According to DFT (r2SCAN), Co2 Zr1 in P63/mmc, No. 194 has an E_f of -0.20 eV/atom. In experiments on Co2 Zr1 (Fd-3m), the formation enthalpy is -107 kJ/mol, or -0.371 eV/atom (298 K, direct synthesis calorimetry). At the DFT (r2SCAN) level, Co1 Rh1 Se4 in P21/c, No. 14 shows a Drude plasma energy ħΩ_p of 1.62 eV, an RMS Fermi velocity of 2.76 ×10⁵ m/s, a product of electrical resistivity ρ and carrier mean free path λ of 57.0 ×10⁻¹⁶ Ω m², a minimum unscreened plasma frequency of 1.48 eV, a ħω_p (max) of 1.82 eV and a product of bulk resistivity and mean free path (ρ0λ) along the optimal axis of 47.2 ×10⁻¹⁶ Ω m².